Simulation summary

We ran WC on YTaO4 (yttrium tantalate) in I41/amd (cell parameters taken from YVO4) and found that its theoretical smallest valence-to-conduction band gap at the same k-point is 4.684 eV. When unstrained YTaO4 (C2/c) is measured, the band gap is 5.0 eV (transmittance).

We ran MN15 on SnPbGe2Si8 in P1 (+2.4% biaxial strain in the (010) plane) and found that its theoretical smallest valence-to-conduction band gap at the same k-point is 1.980 eV.